Computed values

cubic GaSc3 in Pm-3m by SevenNet-0 (machine-learned potential) -> Hill shear modulus 11.77 GPa, Hill-averaged Young's modulus 33.44 GPa, ΔE relative to P63/mmc 7.38 meV/atom, Poisson's ratio (Hill) 0.421
tetragonal Sn2AuPt9 in P4/mmm, +2% biaxial strain parallel to (001) by HSEsol -> mean atomic volume 16 Å³ per atom
Sc4CoPt3 in Pmm2 by r²SCAN (remark: doubtful) -> highest spin magnetic moment among all atomic sites 0.998 μ_B
hexagonal Bi2Ge3O9 in P63/m by r²SCAN+D3(BJ) -> mean atomic volume 15 Å³ per atom [measured: volume = 14.86 Å³/atom (diffraction)]
orthorhombic C3Si5 in Pmm2 by r²SCAN -> mean atomic volume 13 Å³ per atom
Pb3SnSe3Te in Amm2 by r²SCAN (remark: doubtful: the gap is so narrow that the bands may be crossed or inverted) -> computed direct gap E_g,dir 0.067 eV
monoclinic FeNa2GeS4 in C2, parallel spins by r²SCAN -> net spin moment 0.5 Bohr magnetons per atom
orthorhombic ZnZr2N in Cmcm by rev-vdW-DF2 -> N(E) within ~0.2 eV of E_F 0.499 states/eV per atom
trigonal Ta2SnS2Se4 in P3m1 by rev-vdW-DF2 -> mean atomic volume 23 Å³ per atom
monoclinic SnCa4GeS6 in C2/m by HSE -> enthalpy of formation -1.6 eV/atom
tetragonal CdCo2Fe in P4/mmm by rMS-RPBEl -> N(E) within ~0.2 eV of E_F 0.514 states/eV per atom, Fermi velocity averaged over the Fermi surface 4.273 10⁵ m/s, spin polarization near the Fermi level -47.47 %, highest spin magnetic moment among all atomic sites 2.900 μ_B
monoclinic ZnHgBe2TeSe3 in Cm by r²SCAN -> unit cell dimension a 27.63 Å, unit cell dimension b 3.977 Å, unit-cell edge length c 6.875 Å, ρ 5.884 g/cm³, mean nearest-neighbour distance 2.390 Å, β (conventional cell) 104.3 °